[r2SCAN+rVV10] ZrRuFeSn in F-43m, (110) surface, 6.7 Å film: density of states N(E) averaged over approximately EF ± 0.2 eV = 0.695 states/eV per atom, spin polarisation near the Fermi level = -33.35 %, largest local spin magnetic moment μ_spin = 2.666 μB
[PBEsol] tetragonal Mg2LaZn4 in #139, neutral missing lanthanum atom, vs. pure elements, 28 atoms/cell: energy of formation = 2.04 eV
[PBEsol] orthorhombic MnGaAl in #38, zinc incorporated on the aluminum sublattice (site 1 of 2), 1 in every 12 substituted: density of states N(E) averaged over approximately EF ± 0.4 eV = 0.596 states/eV per atom, spin polarisation near the Fermi level = 1.13 %, M_tot per cell = 14.56 μB, largest local spin magnetic moment μ_spin = 1.450 μB
[HSE12s] chalcopyrite CuBS2, platinum incorporated on the boron sublattice, 1 in every 8 substituted: theoretical largest gap near EF = 1.478 eV, theoretical E_LUMO − E_HOMO = 0.667 eV, M_tot per cell = 1 μB, largest local spin magnetic moment μ_spin = 0.355 μB; vs measured: CuBS2 (I-42d): optical gap = 3.61 eV (at an unstated temperature, by diffuse reflectance, on a powder)
[MACE-MPA-0 (machine-learned potential)] monoclinic Zr3Ni4Ge2Si2 in #12, neutral interstitial hydrogen, vs. pure elements, 33 atoms/cell: energy of formation = 0.42 eV
[r²SCAN] Sr2TaNbN2O4 in I4: CBM effective mass = 0.58 m_e
[HSE06] PbCd2STe2 in P3m1, neutral Pb vacancy, 24-atom cell: theoretical largest gap near EF = 1.288 eV, theoretical E_LUMO − E_HOMO = 0.000 eV
[SCAN+rVV10] AgBC4N4 in P-43m, As substituting for N, 1 in 16 (remark: doubtful: it includes the strain energy of another functional's geometry): substitution energy E_sub = 2.47 eV